Calculated properties

[GLLB-SC] TlO₄Cl (No. 216), +3% biaxial strain in the (001) plane: calculated energy band gap = 8.58 eV
[DFT (PBE)] wurtzite gallium phosphide (No. 186): calculated energy band gap = 1.27 eV; vs experimental value: GaP (P63mc): band gap = 2.19 eV (nanostructure, film, 10 K, photoluminescence excitation)
[GW (G0W0@PBE)] tetragonal PbTiO3 (P4mm), +3.6% biaxial strain in the (100) plane, other dimensions held: calculated energy band gap = 3.37 eV
[HSE06@PBE] MgZnO₂ (No. 8), +4.5% uniaxial strain along [001]: calculated energy band gap = 3.47 eV; vs experimental value: Mg0.5Zn0.5O (alloy): band gap = 4.5 eV (film, metastable solid solution)
[DFT (PBEsol)] cesium hexachlororuthenate(IV) (Cs₂RuCl₆) (No. 225), +1.5% uniaxial strain along [001], other dimensions held: calculated energy band gap = 0.00 eV
[r²SCAN+rVV10] Pb₃S₂Te (No. 139), -0.5% uniaxial strain along [001]: calculated energy band gap = 0.40 eV
[HSE06@PBE] CdZn₂O₃ (No. 119), -0.75% biaxial strain in the (001) plane: calculated energy band gap = 1.72 eV
[DFT (PBE)] TiNbO4 (I-4m2), -0.8% biaxial strain in the (001) plane: calculated energy band gap = 0.00 eV
[DFT-LDA] Pd₂GeSi (No. 4), -1.2% biaxial strain in the (001) plane: calculated energy band gap = 0.00 eV
[GW (G0W0@PBE)] WMoS₄ (No. 6), -1% biaxial strain in the (001) plane: calculated energy band gap = 1.27 eV; vs experimental value: unstrained WMoS4 (alloy, P63/mmc): band gap = 1.4 eV (photoluminescence at ambient conditions)
[HSE06@PBE] NaAlH4 (I41/a), -1.5% biaxial strain in the (001) plane: calculated energy band gap = 5.75 eV
[HSE06@PBE] wurtzite indium phosphide (No. 186), +0.8% uniaxial strain along [1-100]: calculated energy band gap = 1.38 eV; vs experimental value: InP (P63mc): band gap = 1.42 eV (nanostructure, 300 K, photoluminescence)
[DFT (PBE)] Ge₃SSeTe (No. 156), -0.75% biaxial strain in the (11-20) plane (remark: doubtful: the k-points may have missed a band edge, or a crossing of bands): calculated energy band gap = 0.41 eV
[PBE+SOC] In2S2Se (P-3m1): calculated energy band gap = 0.00 eV
[PBE+D3(BJ)] SnNCl (No. 156), -1% uniaxial strain along [1-100]: calculated energy band gap = 0.85 eV
[PBE0@PBE] Pb₄Zn₂SeTe₅ (No. 6), -0.5% uniaxial strain along [100]: calculated energy band gap = 1.61 eV